According to r2SCAN, Mn2 O7 P2 (space group C2/m, no. 12) (starting from the C2 structure) (remark: not the ground state) has a magnetic moment of 0.9 μB/atom.
Measurements on CsSnCl3 (Pm-3m) find a volume of 33.35 Å³/atom (diffraction). According to WC, cubic CsSnCl3 has a cell volume per atom of 33 Å³/atom.
At the PET-OMat-S (machine-learned potential) level, Ba2FeTe3 (space group P-6) shows a formation energy of -0.8 eV atom⁻¹.
Experimentally, InTe (Fm-3m) at ambient pressure has a = 6.177 Å (298 K). Experimentally, InTe (tetragonal, I4/mcm) at ambient pressure has a density of 6.29 g/cm³. At the r2SCAN level, rock-salt InTe (at a pressure of 1 GPa) shows an a-axis length of 6.188 Å, a theoretical density of 6.795 g/cm3, an average nearest-neighbor distance ⟨dNN⟩ of 3.094 Å, a minimum distance from Te to its nearest neighbors of 3.094 Å, a maximum first-shell bond length around tellurium of 3.094 Å and a dilatation ΔV/V of -2.084 %.
At the LDA level, Co1 O2 Zn1 (space group P3m1, no. 156) (-2% equibiaxial strain in (0001)) (remark: not the ground state) shows an a-axis length of 3.078 Å, a lattice constant c of 5.253 Å, a theoretical density of 6.022 g/cm3, an average nearest-neighbor distance ⟨dNN⟩ of 1.901 Å, a minimum distance from Co to its nearest neighbors of 1.887 Å and a maximum first-shell bond length around cobalt of 1.940 Å.
According to WC, Mo1 N2 Ta1 (space group P-6m2, no. 187) (remark: doubtful: it includes the strain energy of another functional's geometry) has a formation energy of -0.8 eV atom⁻¹.
According to PET-OMat-S (machine-learned potential), Cu1 Ni1 Pt1 (space group P3m1, no. 156) has a single-crystal elastic constant C44 of 60.81 GPa, a νH of 0.318, a speed of sound (longitudinal, polycrystalline) of 4.696 km s⁻¹, a S-wave velocity of the polycrystalline material of 2.425 km s⁻¹ and a θD from elastic constants of 343.8 K.
According to PBE, Au2 Ba1 (space group P6/mmm, no. 191) (remark: doubtful) has a DOS near EF (about ±0.2 eV) of 0.305 states/eV per atom.
At the HSE06 level, a 2D sheet of Ge1 Se1 (uniaxial ε = +0.75% along the shortest lattice translation) shows a calculated minimum direct energy gap of 1.268 eV.
According to r2SCAN, As3 B1 Ga2 (space group P3m1, no. 156) (at a pressure of 1 GPa) has a dilatation ΔV/V of -1.129 %.
When ZnS (zincblende, F-43m) at ambient pressure is measured, the band gap is 3.68 eV (300 K). According to HSE06, 15R-ZnS (at a pressure of 3 GPa) has a calculated minimum direct energy gap of 3.670 eV.
According to HSE06, ordered AlTe0.5Se0.5 (space group P-6m2, no. 187) ([11-20]–[0001] shear strain: +4.5%) (remark: doubtful: it includes the strain energy of another functional's geometry) has a strain-induced change in total energy of 1.412 meV per atom.
According to PBE, O4 Pb2 S2 Ti1 Zr1 (space group I4mm, no. 107) (remark: doubtful: it includes the strain energy of another functional's geometry) has a formation energy of -1.9 eV atom⁻¹.
According to PBEsol, Pb2MgFeO4 (space group Pmmm) has a theoretical density of 8.259 g/cm3, an average nearest-neighbor distance ⟨dNN⟩ of 2.086 Å, an a-axis length of 3.648 Å, a lattice parameter b of 3.942 Å, a lattice constant c of 7.809 Å and a ⟨d⟩ from the Mg site to its 4 NNs of 2.012 Å.
According to PBE, Mn1 Na2 Nd1 P2 (space group C2/c, no. 15) has a cell volume per atom of 24 Å³/atom.
According to GFN1-xTB (tight binding), Pb4SSe3 (space group R-3m) (-1% uniaxial strain along [11-20]) has a strain-induced change in total energy of 0.429 meV per atom and an axial stress under uniaxial loading (tensile positive) of -0.562 GPa.
At the PBE+D3 level, As2 Ga2 In2 P1 Sb1 (space group C2, no. 5) (at a pressure of 2 GPa) shows a cell volume per atom of 26 Å³/atom.
According to PBEsol, Bi2 Pd1 (space group P31m, no. 157) has a DOS near EF (about ±0.2 eV) of 0.425 states/eV per atom.
Experimentally, unstrained TiO2 (anatase, I41/amd) has a hole mass of 0.8 m_e. At the PBE level, TiO2(B) (+3.6% strain along the [010] axis, no transverse cell relaxation) shows a direction-averaged hole mass mh (harmonic mean) of 3.405 m₀, a strain-induced change in total energy of 13.35 meV per atom and an axial stress under uniaxial loading (tensile positive) of 9.678 GPa.
According to MACE-MPA-0 (machine-learned potential), Mo3 N4 Nb1 (space group P-3m1, no. 164) has a cell volume per atom of 10 Å³/atom.
As measured, unstrained AgSbS2 (miargyrite, C2/c) has a band gap of 1.7 eV. According to r2SCAN, α-AgSbS2 (space group C2/c) (+0.75% uniaxial strain along [001]) has a calculated minimum direct energy gap of 1.740 eV.
According to LDA, Ag3 Cu3 Sn2 (space group Pmm2, no. 25) (+1.5% equibiaxial strain in (100)) has a DOS near EF (about ±0.2 eV) of 0.275 states/eV per atom and an average in-plane stress (tensile positive) of 1.373 GPa.
At the r2SCAN level, rock-salt YSe (space group Fm-3m, no. 225) (+1.2% equibiaxial strain in (001)) shows a DOS near EF (about ±0.2 eV) of 0.502 states/eV per atom, an average vF of 8.328 10⁵ m/s, a strain-induced change in total energy of 4.323 meV per atom and an average in-plane stress (tensile positive) of 2.430 GPa.
According to r2SCAN, C1 Ge3 Sn2 Zr2 (space group R3m, no. 160) has a formation energy of 0.2 eV atom⁻¹.
At the PBE+D3 level, Al1 As1 B1 N1 (space group P-6m2, no. 187) shows a formation energy of -0.2 eV atom⁻¹.
At the AM05 level, Co1 Cu1 Ni1 Rh1 (space group Cm, no. 8) shows a calculated bandgap of 0.0 eV.
At the LDA level, B1 La1 Sc3 (space group Pm-3m, no. 221) shows an a-axis length of 4.743 Å, a theoretical density of 4.428 g/cm3 and an average nearest-neighbor distance ⟨dNN⟩ of 2.568 Å.
At the PBE level, As1 Ga1 In1 N1 (space group R3m, no. 160) shows a cell volume per atom of 20 Å³/atom.
At the r2SCAN level, Lu2Si2O7 (space group Fd-3m) (+0.5% uniaxial strain along [110]) (remark: doubtful) shows an effective mass of electrons of 1.22 m₀.
According to PBEsol, β-Sn3N4 (+2% equibiaxial strain in (0001)) has an out-of-plane strain ε⊥ for the (0001) orientation of -1.000 %.
At the PBE level, Li1 Sc1 Te2 (space group R3m, no. 160) shows a calculated minimum direct energy gap of 1.843 eV.
At the PBEsol level, ordered W0.75Mo0.25O3 (space group I4mm, no. 107) (-3% equibiaxial strain in (001)) shows a strain-induced change in total energy of 34.25 meV per atom and an average in-plane stress (tensile positive) of -12.31 GPa.